Calculated properties

In experiments on CuAs2O4 (P42/mbc), the net moment is 0.15 μB/atom (at 1.85 K, by SQUID magnetometry, on randomly oriented crystals).
Task: estimate the r2SCAN result for trippkeite (copper(II) metaarsenite).
Answer: total magnetic moment per atom 0.14 Bohr magnetons per atom

Task: estimate the r2SCAN result for Sr3Pb3N2Bi2 (space group P-3m1) (at 4 GPa).
Answer: lattice constant a 6.952 Å, cell length c 12.33 Å, D_calc 8.563 g/cm³, mean nearest-neighbour distance 2.647 Å, minimum first-shell distance around Sr 2.482 Å and maximum first-shell bond length around strontium 2.530 Å